Simulation summary

NbTi2Si6 (No. 21) | PW91 | electronic density of states near the Fermi level (within about 0.2 eV) 0.311 states/eV per atom
aluminum antimonide (No. 63) | PBEsol+D3(BJ) (remark: doubtful: it relaxed to a cell whose proportions differ from the given one's by over 8%) | electronic density of states near the Fermi level (within about 0.2 eV) 0.308 states/eV per atom | Fermi velocity averaged over the Fermi surface 8.957 10⁵ m/s | relative energy vs. the sphalerite-type polymorph 38.38 meV per atom
AuCu3-type LuGa3 | PBEsol+SOC (remark: doubtful) | Fermi velocity averaged over the Fermi surface 6.967 10⁵ m/s
NbZrV2Si4 (No. 25) | PET-OMat-S (machine-learned potential) | lowest Γ-point phonon frequency excluding acoustic modes (imaginary reported as negative) 61.96 cm^-1
Hg3Zn3STe5 (No. 156) | MACE-MPA-0+D3(BJ) (machine-learned potential) | formation enthalpy -0.23 eV atom⁻¹
CdAg6Cl8 (No. 225) | GFN1-xTB (tight binding) | electron effective mass 0.76 m0
AlCo (No. 166) | MS2 | electronic density of states near the Fermi level (within about 0.2 eV) 0.612 states/eV per atom | Fermi velocity averaged over the Fermi surface 4.639 10⁵ m/s | spin polarisation of the electronic states near the Fermi level -35.50 % | largest local magnetic moment (spin contribution) 0.922 Bohr magnetons
low-temperature 4H-strontium manganite, -1.5% biaxial strain in the (001) plane | DFT (PBEsol) (remark: not the ground state) | length of lattice vector a 5.355 Å | lattice parameter b 9.235 Å | unit cell dimension c 9.146 Å | mass per unit volume 5.597 g/cc | average nearest-neighbor distance 1.988 Å | min. O–1NN distance 1.843 Å [experimental value: SrMnO3 (4-layer polytype, C2221): a = 5.444, b = 9.421, c = 9.063 Å (powder, 100 K, combined neutron and synchrotron X-ray Rietveld refinement, on the paper's own axes)]
NaLiHg (No. 187) | DFT (PBE) | single-crystal elastic constant C13 11.56 GPa | single-crystal elastic constant C33 26.10 GPa | single-crystal elastic constant C44 5.57 GPa | Poisson's ratio ν_H in the Hill approximation 0.316 | polycrystalline longitudinal elastic wave velocity v_l 2.338 km s⁻¹ | polycrystalline transverse sound velocity 1.212 km s⁻¹
GeSi3O8 (No. 5) | DFT (r2SCAN) | computed lowest direct bandgap 5.617 eV
PdAuSn8 (No. 21), -2.25% biaxial strain in the (001) plane | PET-MAD-S 1.6 (machine-learned potential) | cell volume per atom 24.3 Å^3/atom
NaNb4O5F (P4/mmm), -2% biaxial strain in the (001) plane | optB88-vdW | cell volume per atom 12.7 Å^3/atom
FeTaSe4, nanosheet, +3.6% uniaxial strain along a shortest lattice vector, other dimensions held | DFT (PBE) (remark: without LO-TO splitting) | highest Γ-point phonon frequency 304 cm^-1
Sr2Mn3F10 (No. 12) | PBE+U | formation enthalpy -3.40 eV atom⁻¹
Co3Pt2Cu2 (No. 139) | PET-OMat-S (machine-learned potential) | lowest Γ-point phonon frequency excluding acoustic modes (imaginary reported as negative) 61.61 cm^-1
SnSb2Se2Te2 (R3m) | SevenNet-l3i5 (machine-learned potential) (remark: doubtful: it includes the strain energy of another functional's geometry) | formation enthalpy -0.24 eV atom⁻¹
Cs4PF (Pmn21), +4.5% biaxial strain in the (001) plane | DFT (PBEsol) | electronic density of states near the Fermi level (within about 0.4 eV) 0.309 states/eV per atom | ΔE vs. the undeformed cell 14.29 meV per atom | average in-plane stress (tensile positive) 1.112 GPa
cubic calcium titanate (No. 221) | SevenNet-l3i5 (machine-learned potential) (remark: without LO-TO splitting) | highest Γ-point phonon frequency 554 cm^-1
MgLi (R-3m) | DFT (PBEsol) | cell volume per atom 20.9 Å^3/atom
KSrCO3F (No. 187) | PET-OMat-S (machine-learned potential) | cell volume per atom 16.7 Å^3/atom [experimental value: volume = 16.07 Å³/atom (293 K, diffraction)]
CoNiSi4 (No. 12), +3% uniaxial strain along [001], other dimensions held | GFN1-xTB (tight binding) | ΔE vs. the undeformed cell 5.604 meV per atom | uniaxial stress (tension positive) 3.728 GPa
copper cobalt tin selenide (No. 5), +2% biaxial strain in the (001) plane | DFT (PBE) | length of lattice vector a 8.217 Å | lattice parameter b 11.64 Å | unit cell dimension c 5.697 Å | mass per unit volume 5.430 g/cc | average nearest-neighbor distance 2.447 Å | min. Sn–1NN distance 2.646 Å [experimental value: unstrained Cu2CoSnSe4 (tetragonal, I-42m): density = 5.6699 g/cm³ (X-ray density)]
CdZn2S2Se (P3m1) | DFT (PBEsol) | electron effective mass 0.12 m0
wurtzite zinc sulfide (No. 186) | PET-OMAD-S (machine-learned potential) (remark: without LO-TO splitting) | highest Γ-point phonon frequency 337 cm^-1 [experimental value: ZnS (F-43m): highest zone-centre phonon = 277.5 cm⁻¹ (16 K, Raman scattering)]